formula & space group & system & method & remark & result & lab value \\
\hline
Sr5Au2O8 & I4/mmm & - & r²SCAN & - & cell volume per atom 15 Å3/atom & Sr5Au2O8 (F222): volume = 14.97 Å³/atom (diffraction) \\
MnFe6As & I4/mmm & - & r²SCAN & - & calculated bandgap energy 0.0 eV & - \\
KSnS2 & C2/m & - & r²SCAN & - & enthalpy of formation -0.8 eV/atom & - \\
NaFeS2 & I-42d & - & r²SCAN & - & enthalpy of formation -0.9 eV/atom & - \\
ordered In0.5Al0.5P & Pmc21 & - & r²SCAN & - & enthalpy of formation -0.6 eV/atom & - \\
NbCrSi & P-62m & nonmagnetic calculation & r²SCAN & - & G 126 GPa; E-modulus 318 GPa & - \\
RbTlNi4S4 & P4/mmm & - & r2SCAN+rVV10 & the magnetic order is undecided & maximum local moment m_max 1.01 Bohr magnetons; net magnetization 0.32 T; abs((N_↑ − N_↓)/(N_↑ + N_↓)) at E_F 23 %; energy of the lowest non-ferromagnetic order relative to the ferromagnetic state 3 meV per magnetic atom & - \\
CNSI & P21 & - & r2SCAN+D4 & - & cell volume per atom 26 Å3/atom & - \\
NaLi3MoO5 & P-1 & - & r²SCAN & - & cell volume per atom 10 Å3/atom & - \\
ordered Tm2Se0.5S2.5 & P1 & - & r²SCAN & - & enthalpy of formation -2.3 eV/atom & - \\
Lu2BiO2 & I4/mmm & - & r²SCAN & - & cell volume per atom 19 Å3/atom & - \\
ScMnRh2 & Fm-3m & - & GGA-PBE & - & maximum local moment m_max 3.69 Bohr magnetons; net magnetization 0.82 T; abs((N_↑ − N_↓)/(N_↑ + N_↓)) at E_F 62 %; energy of the lowest non-ferromagnetic order relative to the ferromagnetic state 5 meV per magnetic atom & - \\
Li2PdO2 & Immm & - & r2SCANh & - & calculated bandgap energy 2.7 eV & - \\
SrNi2Si2 & I4/mmm & nonmagnetic calculation & r²SCAN & - & compression modulus 70 GPa & - \\
LiMnN & P4/nmm & - & r²SCAN & - & E_hull (compound itself excluded from the hull) 51 meV per atom & - \\
Li6CuFe2O10 & P-1 & - & r2SCAN+U & the magnetic order is undecided & maximum local moment m_max 2.54 Bohr magnetons; net magnetization 0.49 T; abs((N_↑ − N_↓)/(N_↑ + N_↓)) at E_F 100 %; energy of the lowest non-ferromagnetic order relative to the ferromagnetic state 2 meV per magnetic atom & - \\
FrMnF3 & P63/mmc & - & r²SCAN & - & net spin moment 0.0 μB/atom & - \\
ordered Hf0.75Ti1.25Al & P-3m1 & - & r²SCAN & - & cell volume per atom 18 Å3/atom & - \\
YInSnCl6 & Pna21 & - & r²SCAN & - & enthalpy of formation -1.7 eV/atom & - \\
NiMnI & P-3m1 & - & r2SCAN+rVV10 & the magnetic order is undecided & net spin moment 1.7 μB/atom & - \\
K2SbF5 (potassium pentafluoroantimonate) & Cmcm & - & GGA-PBE & - & enthalpy of formation -2.6 eV/atom & - \\
Ni5Mn7F24 & P312 & - & r2SCAN+U & - & maximum local moment m_max 4.25 Bohr magnetons; net magnetization 0.68 T; energy of the lowest non-ferromagnetic order relative to the ferromagnetic state -30.3 meV per magnetic atom & - \\
NaFeO2 (sodium ferrite) & Pna21 & - & PBE0 & - & calculated bandgap energy 5.4 eV & - \\
V2O3F & Imma & - & r2SCAN+U+rVV10 & - & net spin moment 0.5 μB/atom & - \\